DFT results

When PtTe (space group R-3m) is calculated with r2SCAN, the ΔHf is -0.4 eV per atom.

When KLiGeS2 (space group P2_1/m) is calculated with r2SCAN, the ΔHf is -1.1 eV per atom.

We ran r2SCAN+D4 on BiAuS2 (space group Fd-3m) and found that its ΔHf is -0.1 eV per atom.

When LiTbMo2O8 (space group I-4) is calculated with r2SCAN, the ΔHf is -2.6 eV per atom.

We ran r2SCAN+rVV10 on SeBr2Cl2 (space group P2/c) and found that its ΔHf is -0.3 eV per atom.

When Ag4ZnTeO6 (space group P3_112) is calculated with HSE06, the ΔHf is -0.6 eV per atom.

Experiment gives InP (F-43m) a formation enthalpy of -22 kcal/mol. We ran HSE06+D3 on wurtzite InP (space group P63mc) and found that its ΔHf is -0.3 eV per atom.

We ran r2SCAN+rVV10 on BaTeO3 (space group P2_1/m) and found that its ΔHf is -2.2 eV per atom.

We ran r2SCAN on HfZnAl2 (space group P3_121) and found that its ΔHf is -0.4 eV per atom.

We ran r2SCAN on LiBaSnGe (space group Cmcm) and found that its ΔHf is -0.6 eV per atom.

We ran r2SCAN on Sr8H8I5Br3 (space group Pm) and found that its ΔHf is -1.4 eV per atom.

We ran r2SCAN on Ir3Se8 (space group R-3) and found that its ΔHf is -0.4 eV per atom.

When RbBeSb (space group P6_3/mmc) is calculated with r2SCAN, the ΔHf is -0.3 eV per atom.

We ran rev-vdW-DF2 on SbTe (space group P-3m1) and found that its ΔHf is -0.1 eV per atom.

As measured, PdGa (P213) has a formation enthalpy of -143 kJ/mol, or -0.742 eV per atom (give or take 0.024, by high-temperature direct synthesis calorimetry). When PdGa (space group Pm-3m) is calculated with r2SCAN, the ΔHf is -0.6 eV per atom.

When Cd7In2Te10 (space group C2) is calculated with HSE06+D3, the ΔHf is -0.4 eV per atom.